Computed values

r2SCAN run on Cu₅Fe₃Se₆Cl₂ in I4̄3m, cubic finished: magnetic moment = 0.00 μB/atom
Boltzmann transport at a constant relaxation time (r2SCAN's bands fitted to HSE06's, with spin-orbit coupling) run on Ag₃AsO₄ (trisilver arsenate) in P4̄3n, cubic, temperature: 300, bands: hse06, doping: 20 finished: Seebeck coefficient with 10²⁰ holes per cm³ at 300 K from the bands alone = 270 μV/K, conductivity mass with 10²⁰ holes per cm³ at 300 K = 1.77 mₑ, complexity factor with 10²⁰ holes per cm³ at 300 K = 3.1, peak power factor with holes at 300 K for 10 fs = 17.1 μW/(cm K²), peak power factor with holes at 300 K for 10 fs along the best axis = 17.1 μW/(cm K²), ratio of the best axis's peak power factor with holes at 300 K to the worst axis's at that doping = 1.0
r2SCAN run on SrAuSi₃ in I4mm, tetragonal finished: density of Si p states at the Fermi level = 0.156 per eV per atom of any kind
r2SCAN run on IrAlSi in P2₁/m, monoclinic finished: volume = 16.9 Å³/atom
r2SCAN run on YCuTeSe in P3m1, trigonal finished: volume = 25.8 Å³/atom
r2SCAN run on CsGd₂F₇ in Cmmm, orthorhombic finished: calculated band gap = 6.28 eV
DD-r2SCANH with spin-orbit coupling run on KCu₃Se₂ in C2/m, monoclinic finished: calculated band gap = 1.10 eV
r2SCAN+rVV10 run on Zn₄Te₃S in P4̄3m, cubic finished: magnetic moment = 0.00 μB/atom
r2SCAN run on CmHfTa3C5 in P63mc finished: density = 13.97 g/cm³, energy above competing phases = -10 meV/atom, cohesive energy = 7.92 eV/atom, states at Fermi level = 0.21 per eV per atom
r2SCAN run on YNiSi₃ in Cmcm, orthorhombic finished: density = 4.74 g/cm³, energy above competing phases = 8 meV/atom, cohesive energy = 5.26 eV/atom, states at Fermi level = 0.23 per eV per atom
HSE06 run on SrCaPb in Pnma, orthorhombic finished: calculated least direct gap = 0.64 eV
r2SCAN run on Ca₄EuO₅ in P4/nmm, tetragonal (remark: the magnetic order is undecided) finished: largest atomic moment = 6.59 μB, magnetisation = 0.57 T, size of the spin polarisation at Fermi level = 97 %, lead of parallel spins over the best other order = 0.0 meV per magnetic atom
r2SCAN run on LaRhN in P4₂/mmc, tetragonal, element: H finished: mean binding energy of H in the voids = 0.38 eV per atom, swelling on filling with H = 0.9 %, H atoms taken up per formula unit = 0.5, energy above rivals once filled with H = -13 meV per atom, volume that each H atom adds = 1.0 Å³
r2SCAN+U+rVV10 run on MoTcCl₇ in C2/m, monoclinic finished: volume = 24.5 Å³/atom
r2SCAN+rVV10 run on VO2F in P212121 finished: formation energy = -2.61 eV/atom
PBE run on CsHIF7 in Amm2 finished: volume = 19.4 Å³/atom [measured: CsHIF7 (P-1): volume 16.32 Å³/atom (120 K, diffraction)]
HSE06 run on NaSe (disodium diselenide) in P6₃/mmc, hexagonal finished: calculated band gap = 1.48 eV
r2SCAN+rVV10 run on Mg₂SCl₂ in P3̄m1, trigonal finished: density = 2.48 g/cm³, energy above competing phases = 3 meV/atom, cohesive energy = 3.88 eV/atom
r2SCAN with independent particles and HSE06's gap, at 589 nm run on NaBaH₃ in I4/mcm, tetragonal, gap: HSE06, wavelength: 589, thickness: 500 finished: refractive index at 589 nm, if that lies below the direct gap = 2.02, birefringence at 589 nm, if that lies below the direct gap = 0.047
r2SCAN run on Heusler Ni₂TiGa finished: formation energy = -0.56 eV/atom [measured: formation enthalpy -170 kJ/mol, or -0.441 eV per atom (give or take 0.023, by high-temperature direct reaction calorimetry)]
an optimally tuned hybrid with spin-orbit coupling run on CsRbLu2O4 in P-6m2 finished: calculated band gap = 5.07 eV
r2SCAN run on Hf₃Os₃Si₂As in P6̄, hexagonal finished: magnetic moment = 0.00 μB/atom
r2SCAN+U+rVV10 run on MnPoBr₆ in Fdd2, orthorhombic (remark: the magnetic order is undecided) finished: magnetic moment = 0.00 μB/atom
PBE0 run on KSc(SO₄)₂ in R3̄m, rhombohedral finished: calculated band gap = 7.11 eV
r2SCAN+U run on Mn3O2F2 in C2/m finished: formation energy = -2.26 eV/atom
an optimally tuned hybrid (PBE-based) run on KAgPdBr₆ in R3, rhombohedral finished: tuned share of exact exchange at short range = 35.4 %, spread of the Wannier function that it's tuned on = 1.66 Å²
r2SCAN+U run on KNiCrF₆ in F4̄3m, cubic finished: energy above competing phases = 16 meV/atom
r2SCAN+rVV10 run on Th₂UPdPt₆ in I4/mmm, tetragonal finished: largest atomic moment = 1.81 μB, magnetisation = 0.00 T, size of the spin polarisation at Fermi level = 0.0 %, lead of parallel spins over the best other order = -47 meV per magnetic atom
r2SCAN run on W₂CoP₂ in P4̄m2, tetragonal finished: volume = 13.5 Å³/atom
r2SCAN run on CsNaCuSe₃ in P6̄2m, hexagonal finished: calculated band gap = 0.00 eV
evGW0 run on NaBa₂ReO₆ in Fm3̄m, cubic finished: calculated band gap = 3.91 eV
r2SCAN+U run on Fe₃O₄F in C2, monoclinic finished: magnetic moment = 0.00 μB/atom